{"compound": "ferroelectric lithium metatantalate", "system": "under uniaxial strain of -1.5% in the [0001] direction", "method": "optB88-vdW", "calculated electronic band gap [eV]": 4.01, "experimental value": "unstrained LiTaO3 (R3c): band gap = 4.6 eV"}
{"compound": "AuV₈", "space_group": "I4/mmm, No. 139", "method": "PET-OMat-S (machine-learned potential)", "lowest zone-centre optic mode frequency (negative when imaginary) [cm^-1]": 107.0}
{"compound": "AgAl₂CuS₂Te₂", "space_group": "C2, No. 5", "method": "DFT-r2SCAN", "mean bond length between the Al site and its 4 nearest neighbours [angstrom]": 2.448}
{"compound": "scheelite-type calcium molybdenum oxide", "system": "under uniaxial strain of +1% in the [001] direction", "method": "DFT-r2SCAN", "remark": "without LO-TO splitting", "maximum zone-center phonon frequency (no LO-TO splitting) [cm^-1]": 894, "experimental value": "unstrained CaMoO4 (I41/a): highest zone-centre phonon = 877 cm⁻¹ (Raman spectroscopy)"}
{"compound": "FePdPt₂", "space_group": "P4/mmm, No. 123", "method": "LAK", "remark": "doubtful", "Fermi velocity averaged over the Fermi surface [10⁵ m/s]": 4.375, "near-E_F spin polarization [%]": -53.94}
{"compound": "C₄Cr₂SiTa", "space_group": "P3m1, No. 156", "system": "at 4.5 GPa", "method": "DFT (LDA)", "calculated electronic band gap [eV]": 0.00}
{"compound": "CdF₆Si", "space_group": "R3̄, No. 148", "system": "biaxial ε_∥ = +2%, (101̄0) plane", "method": "DFT-r2SCAN", "total energy per atom referenced to zero strain [meV per atom]": 2.064, "mean biaxial stress (tension positive) [GPa]": 1.327}
{"compound": "SrCaMg2", "space_group": "C2/m", "method": "DFT-r2SCAN", "density of states N(E) averaged over approximately E_F ± 0.4 eV [states/eV per atom]": 0.811, "maximum zone-centre vibrational frequency of the computational cell [cm^-1]": 190.0}
{"compound": "Ag₂GeSTe₂", "space_group": "Cmc2₁, No. 36", "system": "at 2 GPa", "method": "DFT-PBEsol", "remark": "without LO-TO splitting", "maximum zone-center phonon frequency (no LO-TO splitting) [cm^-1]": 323}
{"compound": "KZn2BO3Cl2", "space_group": "R32", "system": "+1.5% biaxial strain in the (0001) plane", "method": "DFT-HSE06", "relative change in the (0001) interplanar spacing [%]": -1.824}
{"compound": "K2NaLiSSe", "space_group": "Pmm2", "method": "DFT-PBEsol", "m_e* [m_0]": 0.28}
{"compound": "Br₃ClH₃I₂Li₃", "space_group": "Cm, No. 8", "method": "DD-RSH-CAM+SOC", "calculated electronic band gap [eV]": 6.24}